Computed values

Compound & Space group & System & Method & Remark & Result & measured \\
\hline
rhombohedral ordered Al0.5InGa0.5O3 & R3 & - & DFT-PBE & - & alloy formation enthalpy from the R3 parent compounds In3GaO6 and Al3GaO6 50.61 meV atom⁻¹ & - \\
C15 ZrV2 & Fd-3m & Hf substituting for Zr, 1 in 8 & optB86b-vdW & - & energy of substitution -0.05 eV & - \\
Li2AuGa & F-43m & Ge substituting for Ga, 1 in 8 & SCAN & - & density of states N(E) averaged over approximately E_F ± 0.4 eV 0.286 states/eV per atom & - \\
monoclinic ordered W0.5Mo0.5STe & Pm & sheet, thickness 1 layer & optB88-vdW & - & calculated minimum vertical band gap 0.239 eV & - \\
CuScAsCl & R3m & sheet, 1 layer & PBE+D3(BJ) & doubtful & work function 3.70 eV & - \\
orthorhombic ordered W0.5Mo0.5Se2 & Pmma & - & DFT-HSE06 & - & calculated band gap 1.27 eV & W0.5Mo0.5Se2 (monolayer, P63/mmc): optical gap = 1.65 eV (monolayer, 12 K, photoluminescence) \\
orthorhombic NiPdCoMn & Pmm2 & - & SevenNet-0 (machine-learned potential) & - & K_0 98 GPa & - \\
trigonal ordered WSSe0.5Te0.5 & P3m1 & Mo_W (next to 3 S and 3 Te), substituted fraction x = 1/8 & r2SCAN+D3(BJ) & - & energy of substitution -0.48 eV & - \\
(0001)-oriented rhombohedral Zr3C2 surface & R-3c & 10.7 Å slab & DFT-r2SCAN & - & average nearest-neighbor distance ⟨d_NN⟩ 2.261 Å; vertical distance between the film's topmost and bottommost nuclei 7.863 Å; smallest interatomic separation 2.205 Å & - \\
rhombohedral Co3CrO8 & R-3m & sheet, layer count 2 & PBE+D3(BJ) & - & work function 7.55 eV & - \\
HfTiN2 & P1 & - & DFT-r2SCAN & - & density of states N(E) averaged over approximately E_F ± 0.4 eV 0.370 states/eV per atom & - \\
tetragonal ordered ZrIn1.5Al1.5 & P-4m2 & neutral In_Al (next to 4 Al, 4 In and 4 Zr), supercell size: 32 atoms & DFT-PBE & - & density of states N(E) averaged over approximately E_F ± 0.4 eV 0.485 states/eV per atom & - \\
rhombohedral YCl (yttrium monochloride) & R-3m & - & r2SCAN+rVV10 & - & density of states N(E) averaged over approximately E_F ± 0.2 eV 1.705 states/eV per atom; mean magnitude of the group velocity on the Fermi surface 0.963 10⁵ m/s & - \\
hexagonal LiCl (lithium chloride) & P63mc & Br_Cl, substituted fraction x = 1/24 & DFT-PBE & - & unit-cell parameter a 3.944 Å; c-axis lattice parameter 6.305 Å; mean dopant-site bond length (CN = 4) 2.525 Å; relative change in volume per atom 0.876 % & - \\
orthorhombic W3NbSe8 & Pmm2 & neutral V_Se (site 1 of 4), supercell size: 24 atoms & PBE+D3(BJ) & - & density of states N(E) averaged over approximately E_F ± 0.4 eV 0.311 states/eV per atom & - \\
tetragonal ordered Ba0.5Sr0.5TiO3 & P4mm & - & DFT-r2SCAN & - & ΔH_f -3.43 eV per atom & - \\